* Tl2PdCl4 (P4/mmm, no. 123): HSE06 calculated band gap 2.09 eV
* tetragonal GeP: PBEsol calculated band gap 0.00 eV; vs lab value: GeP (C2/m): band gap 0.9 eV
* Cs4ZrTe3Se (P21/m): r2SCAN+rVV10 calculated band gap 2.57 eV
* AgI (P3m1, no. 156): HSE06 calculated band gap 2.22 eV; vs lab value: AgI (wurtzite, P63mc): band gap 2.8 eV (300 K)
* RbIn4BrCl4 (P4): HSE06 calculated band gap 2.33 eV
* Sr(ClO2)2 (C2/m, no. 12): HSE06 calculated band gap 4.46 eV
* Lu2CI2 (P-3m1, no. 164): HSE06 calculated band gap 1.06 eV
* Sn2TeI2 (R-3m, no. 166): HSE06 calculated band gap 1.28 eV
* CaPb3I8 (R-3m, no. 166): r2SCAN+rVV10 calculated band gap 2.67 eV
* PbTe (R-3m, no. 166): HSE06 calculated band gap 0.87 eV; vs lab value: PbTe (cubic, Fm-3m): band gap 0.31 eV (298 K)
* BaSrB4C4 (I422): HSE06 calculated band gap 0.64 eV
* Rb2S2 (Immm): DD-r2SCANH with spin-orbit coupling calculated band gap 4.31 eV
* Lu2TeS2 (R-3m, no. 166): r²SCAN calculated band gap 2.09 eV
* CaHF (P42/mmc): HSE06 calculated band gap 4.23 eV
* CaGe2F6 (P2_1/c, no. 14): r2SCAN+rVV10 calculated band gap 4.44 eV
* Lu4Nb2O11 (R32, no. 155): HSE06 calculated band gap 5.59 eV
* LiCa2AgAs2 (Pmc2_1, no. 26): HSE06 calculated band gap 0.98 eV
* Zn2Se4O9 (P2, no. 3): r2SCAN+rVV10 calculated band gap 1.75 eV
* orthorhombic BaBr2: HSE06 calculated band gap 5.34 eV
* Ba2AgPI2 (P6_3/mmc, no. 194): r2SCAN+rVV10 calculated band gap 1.33 eV
* ZrNiSb (Pnma, no. 62): r²SCAN calculated band gap 0.00 eV
* β-ZnC2O4: HSE06 calculated band gap 5.14 eV
* TmTl7 (Im-3m, no. 229): r²SCAN (remark: 4f levels left out) calculated band gap 0.00 eV
* SrCo2PtO6 (Cmmm): r²SCAN calculated band gap 0.00 eV